{"formula": "MgZnGaAl2", "sg": "I4mm", "xc": "SCAN", "remark": "doubtful: it includes the strain energy of another functional's geometry", "formation energy from the elements [eV/atom]": -0.08}
{"formula": "K4ZnSb2", "sg": "R-3m", "xc": "PBEsol", "formation energy from the elements [eV/atom]": -0.40}
{"formula": "In3As2Sb", "sg": "P31m", "xc": "PET-OMat-S (machine-learned potential)", "G_Hill [GPa]": 21.89, "Young's modulus (Voigt–Reuss–Hill average) [GPa]": 55.75, "C11 [GPa]": 72.53, "C12 [GPa]": 30.48, "C13 [GPa]": 18.94, "C33 [GPa]": 87.48}
{"formula": "Li3TaO4 (lithium orthotantalate)", "sg": "C2/m", "case": "-1% biaxial strain in the (001) plane", "xc": "HSE06", "theoretical E_g^dir [eV]": 4.028, "observed": "unstrained Li3TaO4 (alloy, Fm-3m): smallest direct gap = 4.95 eV (diffuse reflectance)"}
{"formula": "AlB2P3", "sg": "P3m1", "case": "at 8 GPa", "xc": "PBE0-1/3", "theoretical E_g^dir [eV]": 3.295}
{"formula": "Y3NiCu2Al3", "sg": "P-62m", "xc": "r2SCAN", "volume per atom [Å³/atom]": 18.7}
{"formula": "SnGeTe3", "sg": "P-31m", "xc": "optB86b-vdW", "formation energy from the elements [eV/atom]": -0.15}
{"formula": "Sc4Au3", "sg": "R-3m", "xc": "SevenNet-l3i5 (machine-learned potential)", "C44 [GPa]": 23.74, "ν (Hill average)": 0.383, "v_L (polycrystal) [km s⁻¹]": 3.616, "isotropic aggregate V_S [km s⁻¹]": 1.575, "θ_D from the mean sound velocity [K]": 190.2}
{"formula": "ordered GaP0.2As0.8", "sg": "I-4", "xc": "r2SCAN+SOC", "volume per atom [Å³/atom]": 22.2}
{"formula": "V4RhAu3", "sg": "I4/mmm", "case": "on the lattice of Ta4RhAu3", "xc": "HSE06", "spin polarisation near the Fermi level [%]": -23.72, "largest on-site spin moment [μB]": 2.383}
{"formula": "Li2HgGeS2Te2", "sg": "C2", "xc": "r2SCAN", "remark": "without LO-TO splitting", "top zone-centre optical mode [cm-1]": 382}
{"formula": "GeSi8C", "sg": "R3m", "case": "at 8 GPa", "xc": "GFN1-xTB (tight binding)", "mean density of states in a window of roughly ±0.2 eV centred on E_F [states/eV per atom]": 0.068}
{"formula": "Au3PSe4", "sg": "Pmn21", "xc": "GW (G₀W₀@r2SCAN)", "theoretical bandgap energy [eV]": 0.87}
{"formula": "Cu8Ga", "sg": "I4/mmm", "xc": "GFN1-xTB (tight binding)", "lowest Γ-point phonon frequency excluding acoustic modes (imaginary reported as negative) [cm-1]": 20.77}
{"formula": "LiNi3", "sg": "Pm-3m", "xc": "LDA", "remark": "doubtful", "volume per atom [Å³/atom]": 10.0}
{"formula": "Zr2N2Se", "sg": "P63/mmc", "case": "-0.5% biaxial strain in the (0001) plane", "xc": "HSE06", "lowest Γ-point phonon frequency excluding acoustic modes (imaginary reported as negative) [cm-1]": 72.92}
{"formula": "NbCoGa2", "sg": "P4/mmm", "xc": "PBEsol", "volume per atom [Å³/atom]": 13.7}
{"formula": "LuScSe2BrCl", "sg": "Pmm2", "xc": "TASK", "theoretical E_g^dir [eV]": 2.631}
{"formula": "Ba2SeH2", "sg": "I4/mmm", "xc": "PBEsol", "remark": "without LO-TO splitting", "top zone-centre optical mode [cm-1]": 855}
{"formula": "Pb4CdS4Se", "sg": "R3m", "xc": "LDA", "remark": "doubtful: the gap is so narrow that the bands may be inverted", "electron effective mass [m_0]": 0.12}
{"formula": "MoW2Ru3Ni6", "sg": "C2/m", "xc": "BLYP", "remark": "doubtful: it includes the strain energy of another functional's geometry", "energy relative to the composition-weighted average of WRuNi2 and MoRuNi2 in their P4/mmm forms [meV atom⁻¹]": -0.783}
{"formula": "ordered Sc0.5Al0.5N", "sg": "P2/m", "xc": "PBEsol", "remark": "without LO-TO splitting", "top zone-centre optical mode [cm-1]": 750}
{"formula": "Na2CdZn3AlGaS8", "sg": "P1", "xc": "LDA", "volume per atom [Å³/atom]": 21.1}
{"formula": "4H-zinc sulphide", "xc": "PBEsol", "lowest Γ-point phonon frequency excluding acoustic modes (imaginary reported as negative) [cm-1]": 55.41, "lattice thermal conductivity (κ_xx + κ_yy + κ_zz)/3 at room temperature [W/m·K]": 34.22, "lattice thermal conductivity perpendicular to the c axis at room temperature [W/m·K]": 34.77, "c-axis component of the lattice thermal conductivity tensor at room temperature [W/m·K]": 33.11, "κ_l,avg (300 K, no isotope scattering) [W/m·K]": 38.69, "observed": "ZnS (F-43m): thermal conductivity = 27 W/(m K) (300 K); ZnS (phase not stated): thermal conductivity = 27 W/(m K) (grade ZnS(m)); ZnS (wurtzite, P63mc): thermal conductivity = 27 W/(m K) (in the basal plane)"}
{"formula": "Sn2Pb3Si3", "sg": "Cmm2", "case": "+1% biaxial strain in the (001) plane", "xc": "PBEsol", "volume per atom [Å³/atom]": 30.9}
{"formula": "In2AlGaP3As", "sg": "Cm", "xc": "PBEsol", "lowest Γ-point phonon frequency excluding acoustic modes (imaginary reported as negative) [cm-1]": 60.73}
{"formula": "Zr2MgIn", "sg": "Cmmm", "xc": "MS0", "volume per atom [Å³/atom]": 21.8}
{"formula": "Y3Ir2Au", "sg": "P4/mmm", "xc": "MACE-MPA-0 (machine-learned potential)", "remark": "without LO-TO splitting", "top zone-centre optical mode [cm-1]": 178}
{"formula": "CaRh2", "sg": "Fd-3m", "xc": "WC", "mean density of states in a window of roughly ±0.2 eV centred on E_F [states/eV per atom]": 1.123}
{"formula": "TaRu3Ge2", "sg": "P4/mmm", "case": "+0.8% uniaxial strain along [001]", "xc": "LDA", "theoretical bandgap energy [eV]": 0.00}
{"formula": "Sn2S2SeTe", "sg": "P3m1", "case": "+0.5% uniaxial strain along [1-100]", "xc": "HSE06+D3(BJ)", "volume per atom [Å³/atom]": 24.3}
{"formula": "monoclinic ZrO2", "sg": "P21/c", "xc": "LDA", "total energy with respect to the P42/nmc structure [meV atom⁻¹]": -17.20}